Calculated properties

compound, space group, case, lab value, method, remark, result
AlCl3, C2/m, +1% uniaxial strain along [010], -, PET-OMAD-S+D3(BJ) (machine-learned potential), -, "energy relative to the unstrained cell 0.440 meV/atom; uniaxial stress, positive in tension 0.673 GPa"
monoclinic BiMn4CaO7, C2, -, -, PBE+U, -, volume 14.4 Å³ per atom
cubic ZnLiN, F-43m, -, -, vdW-DF-C09, -, shear modulus (Hill average) 116.8 GPa; Young's modulus (Hill average) 282.4 GPa; elastic constant C11 355.0 GPa; elastic constant C12 65.18 GPa; elastic constant C44 101.1 GPa
hexagonal CdPbSSe, P-6m2, pressure: 3 GPa, -, LDA, -, theoretical band gap 0.00 eV
ZrTiN2, P4/mmm, -0.5% biaxial strain in the (110) plane, -, PBEsol, -, lattice constant a 3.115 Å; lattice constant c 4.378 Å; density 6.532 g/cm³; mean distance to the nearest neighbour 2.189 Å; shortest distance from Zr to its first shell of neighbours 2.189 Å; longest distance from Zr to its first shell of neighbours 2.210 Å
monoclinic SnCSi2O8, C2, +1.5% biaxial strain parallel to (010), -, CHGNet 0.3.0 (machine-learned potential), -, volume 13.2 Å³ per atom
tetragonal SnPbK2Br6, P4/mmm, pressure: 2 GPa, -, PBE+D3, -, volume 37.3 Å³ per atom
monoclinic SiGeP2O, P21, -, -, r²SCAN, -, volume 19.2 Å³ per atom
monoclinic Mo3WO12, Pm, -1.2% [100] uniaxial strain, -, rev-vdW-DF2, -, longest distance from W to its first shell of neighbours 2.014 Å; mean transverse strain 0.424 %
gamma-Si3N4, -, +0.8% biaxial strain parallel to (001), unstrained Si3N4 (Fd-3m): band gap = 5.05 eV, mBJ, -, theoretical band gap 4.57 eV
monoclinic Ga2In2P2SbAs, Cm, -, -, r2SCAN+D3(BJ), doubtful: it includes the strain energy of another functional's geometry, formation energy -0.32 eV per atom
SnSSe, -, "sheet, biaxial strain ε∥ = +1.5%", -, PBE, doubtful, ionization potential 6.23 eV
tetragonal ZrCo2O4, P41, -, -, PBE+U, -, volume 12.1 Å³ per atom
NaMgAs, P63/mmc, -, NaMgAs (P4/nmm): volume = 23.26 Å³/atom (diffraction), PBE, -, volume 23.2 Å³ per atom
Y2AuCuSb4, P-4m2, -, -, PET-MAD-S 1.6 (machine-learned potential), -, elastic constant C11 116.7 GPa; elastic constant C12 57.39 GPa; elastic constant C13 59.58 GPa; elastic constant C33 78.09 GPa; elastic constant C44 -0.13 GPa
orthorhombic GaIn3P2As2, Pmm2, -, -, LDA, -, volume 24.8 Å³ per atom
Mn3TeO6, R-3, -, -, LAK, not the ground state, net magnetic moment 1.50 μB per atom
monoclinic BiSn2Sb3Te8, Cm, -0.75% biaxial strain parallel to (100), -, rev-vdW-DF2, -, longest distance from Te to its first shell of neighbours 3.245 Å; strain normal to the (100) plane 0.866 %
La2MnTiS6, Fm-3m, -, -, PBE, -, volume 20.5 Å³ per atom
monoclinic Ti2WHfC4, C2/m, -, -, PBE, -, shortest distance from W to its first shell of neighbours 2.189 Å; longest distance from W to its first shell of neighbours 2.202 Å
cubic NaMoCs2F6, Fm-3m, +1.2% biaxial strain parallel to (111), -, PET-OMat-S (machine-learned potential), -, "energy relative to the unstrained cell 1.065 meV/atom; mean in-plane stress, positive in tension 0.760 GPa"
trigonal ZrBaS3, P3m1, -, "ZrBaS3 (Pnma): Young's modulus = 84.2 GPa (single crystal, nanoindentation)", optB88-vdW, -, hole mass (harmonic mean over directions) 0.944 m_e; shear modulus (Hill average) 17.43 GPa; Young's modulus (Hill average) 47.85 GPa; elastic constant C11 89.43 GPa; elastic constant C12 70.38 GPa
cubic Cr2NiSe4, Fd-3m, -, -, PBE, doubtful, density of states within about 0.4 eV of the Fermi level 0.547 states/eV per atom; spin polarisation near the Fermi level 58.15 %; largest spin moment on one atom 2.667 μB
1T-SnSe2, -, +2.4% biaxial strain parallel to (0001), -, PBE+D3(BJ), -, strain normal to the (0001) plane -3.063 %
MoWSe4, -, "sheet, constrained to the WMoS4 lattice", -, PBE, -, electron affinity 3.70 eV
rhombohedral AlGa2InSb4, R3m, -, -, HSE06, -, theoretical smallest direct gap 0.584 eV
C14 Laves phase TiFe2, P63/mmc, -, -, WC, -, theoretical band gap 0.00 eV
tetragonal Nb2SiN, P4/mmm, -, -, PBE, -, formation energy -0.16 eV per atom
tetragonal Ni2LuB2C, I4/mmm, -0.5% biaxial strain parallel to (110), -, PBE, -, "density of states within about 0.2 eV of the Fermi level 0.490 states/eV per atom; energy relative to the unstrained cell 0.656 meV/atom; mean in-plane stress, positive in tension -2.000 GPa"
Ge3C, P-4m2, +1.2% biaxial strain in the (110) plane, -, MACE-MPA-0 (machine-learned potential), -, volume 17.0 Å³ per atom
SiO2, I-4m2, -, "SiO2 (P42/mnm): optical gap = 8.75 eV (single crystal, 290 K, optical absorption threshold)", HSE06@PBE, -, theoretical smallest direct gap 7.464 eV
Ti2HfSe5Te, -, "sheet, constrained to the HfZr2Se5Te lattice", -, rev-vdW-DF2, -, work function 5.35 eV